* Hf$_{4}$S [Pm-3m]: DFT-r2SCAN Voigt-Reuss-Hill Poisson ratio ν$_{VRH}$ 0.258, v$_{L}$ (polycrystal) 4.582 km s⁻¹, isotropic aggregate V$_{S}$ 2.618 km s⁻¹, Debye temperature derived from elastic moduli 310.9 K
* Pd$_{5}$Ru [C2/m], uniaxial strain ∥ [100]: -0.8%: DFT-r2SCAN calculated band gap 0.00 eV
* niobium monosulfide [P-6m2], biaxially strained by +2.25% in the (0001) plane: DFT-HSE06 atomic volume 15.7 Å³/atom [measured: unstrained NbS (P-6m2): volume 15.55 Å³/atom (diffraction)]
* Au$_{8}$Li$_{3}$ [C2/m]: DFT (LDA) (remark: doubtful: it includes the strain energy of another functional's geometry) E$_{f}$ -0.33 eV per atom
* AgSbSr$_{2}$ [Fm-3m]: DFT-r2SCAN Voigt-Reuss-Hill Poisson ratio ν$_{VRH}$ 0.232, v$_{L}$ (polycrystal) 3.579 km s⁻¹, isotropic aggregate V$_{S}$ 2.115 km s⁻¹, Debye temperature derived from elastic moduli 221.3 K
* CoRuSc$_{4}$ [P4/mmm], biaxially strained by +1.5% in the (001) plane: PBEsol+DMFT max. long-lived d moment (PM state) 0.466 Bohr magnetons, largest instantaneous d-electron local moment 1.459 Bohr magnetons, mass enhancement m*/m 1.371
* YCuF6 [R-3m]: DFT-r2SCAN (remark: without LO-TO splitting) highest Γ-point phonon frequency 607 cm-1
* Ru3Pt2NiAl2 [P4/mmm], +1.8% shear strain between [001] and [110]: DFT-PBEsol N(E) within ~0.2 eV of E$_{F}$ 0.926 states/eV per atom, E(ε) − E(0) 2.336 meV per atom, τ$_{shear}$ 3.128 GPa
* Ba$_{3}$CaRu$_{2}$Se$_{9}$ [P-3m1]: OFR2 E$_{f}$ -1.03 eV per atom
* CsNaBr2 [P4/nmm], +0.75% biaxial strain in the (001) plane: DFT-HSE06 length of lattice vector a 5.498 Å, c 10.59 Å, ρ 3.276 g/cm³, avg. NN distance r$_{NN}$ 3.014 Å, minimum distance from Na to its nearest neighbors 2.794 Å, longest Na–X distance (X = first-shell neighbor) 2.897 Å
* MnCuCo4Sn2 [P4/mmm], +1.5% biaxial strain in the (001) plane, other dimensions held: DFT-PBEsol magnetic moment per atom 0.72 Bohr magnetons per atom
* calcium nickel nitride [P4/mmm]: MACE-MPA-0 (machine-learned potential) atomic volume 14.9 Å³/atom [measured: CaNiN (P42/mmc): volume 14.98 Å³/atom (diffraction)]
* BrLaO$_{2}$Sn [I4mm]: PBEsol+D3 (remark: doubtful: it includes the strain energy of another functional's geometry) E$_{f}$ -2.40 eV per atom
* CdS$_{3}$Zn$_{2}$ [Cmc2$_{1}$]: DFT-r2SCAN calculated band gap 2.28 eV
* AuLa$_{2}$LiO$_{2}$S$_{2}$ [P-4m2]: GW (G0W0 from HSE06) calculated band gap 2.83 eV
* lead nickelate [Pm-3m]: DFT-PBEsol atomic volume 10.7 Å³/atom